Calculated properties

CdSnP2 (space group R3m), -0.8% uniaxial strain along [1-100]; PET-MAD-S 1.6 (machine-learned potential); mean atomic volume: 25.7 Å³/atom
GeSi (space group Pmma); DFT (PBEsol); bulk modulus K: 82 GPa
cubic CsSnBr3 (space group Pm-3m), +1.6% biaxial strain in the (001) plane; CHGNet 0.3.0 (machine-learned potential); E_strain: 1.548 meV/atom; average in-plane stress (tensile positive): 0.367 GPa
AlGa3N4 (space group Pm), Pm configuration, 42% heteroatomic pairs; DFT-LDA (remark: doubtful: it includes the strain energy of another functional's geometry); E − E(Pm order, 38% unlike pairs): 0.220 meV/atom
LiCuCl2 (space group P4/mmm); DFT (PBE) (remark: doubtful); direction-averaged hole mass m_h (harmonic mean): 0.906 m0
Mg2O10Sn3Ti (space group Cm), biaxial ε_∥ = +2.25%, (001) plane; rigid-ion Morse (force field); mean atomic volume: 13.0 Å³/atom
CuInSe4Zn2 (space group I-42m), at a pressure of 2 GPa; HSE06 hybrid DFT; calculated bandgap: 1.40 eV
Cl6Cs2InLi (space group P4/mmm), biaxial ε_∥ = +1.6%, (001) plane; DFT (PBEsol); mean atomic volume: 28.4 Å³/atom; vs observed: unstrained Cl6Cs2InLi (R-3m): volume = 28.02 Å³/atom (diffraction)
HfZrTi2Se8 (space group P3m1), -1% biaxial strain in the (0001) plane; rev-vdW-DF2; calculated bandgap: 0.00 eV
marcasite-type CrSb2; vdW-DF-C09 (remark: not the ground state); net spin moment: 0.67 Bohr magnetons per atom; vs observed: CrSb2 (I4/mcm): saturation moment per atom = 0.4 μB (saturation moment)
ZrHfO4 (space group P-4m2), at 3 GPa; HSE06@PBE; calculated smallest valence-to-conduction band gap at the same k-point: 6.367 eV
Cu2InGaO4 (space group P2/m), -3% uniaxial strain along [100]; r2SCAN meta-GGA; effective mass of electrons: 0.49 m0
Sb2Sc2SeTe5 (space group Cm); DFT-LDA; calculated bandgap: 0.00 eV
Hf5N6Ti (space group C2/m); DFT (PBEsol); formation enthalpy: -1.97 eV/atom
Mo3O12W (space group Pm), [100] axis strained uniaxially by +1.5%; PBE+rVV10L; effective mass of electrons: 1.12 m0
Y3LuSi6N8O6 (space group Cm); r2SCAN meta-GGA; effective mass of electrons: 0.64 m0
chalcopyrite MgSiN2 (space group I-42d); SevenNet-0 (machine-learned potential); relative total energy (Pna21 phase taken as zero): 31.57 meV/atom
Pt4Bi7Sb (space group R3), +5.4% shear strain between [1-100] and [11-20]; SevenNet-l3i5 (machine-learned potential); E_strain: 3.235 meV/atom; shear stress component: 0.733 GPa
SSeTi (space group P3m1), in the HfSSe lattice; rev-vdW-DF2; mean nearest-neighbour distance: 2.515 Å; average nearest-neighbor distance at the 6-coordinate Ti site: 2.544 Å
MoSeTe (space group P3m1); DFT-LDA (remark: doubtful: it includes the strain energy of another functional's geometry); formation enthalpy: -0.45 eV/atom
AlInSb2 (space group P3m1), [11-20] axis strained uniaxially by +1%; PET-OMAD-S (machine-learned potential) (remark: without LO-TO splitting); maximum zone-center phonon frequency (no LO-TO splitting): 296 cm⁻¹
Rb2KAlF6 (space group Fm-3m); r2SCAN meta-GGA; density ρ: 3.602 g/cm³; mean nearest-neighbour distance: 2.137 Å; cell parameter a: 8.650 Å; average nearest-neighbor distance at the 6-coordinate Al site: 1.815 Å; vs observed: density = 3.554 g/cm³ (elpasolite, single crystal, 293 K, X-ray density, single-crystal X-ray diffraction), a = 8.689 Å (elpasolite, single crystal, 293 K, single-crystal X-ray diffraction)
Br4HgZn, isolated sheet; HSE06 hybrid DFT; electron affinity χ: 4.41 eV
AlGaP2 (space group Cm), biaxial ε_∥ = +0.8%, (001) plane; DFT (PBEsol); distance from Ga to its farthest first-shell neighbor: 2.370 Å; strain perpendicular to the (001) plane: -0.628 %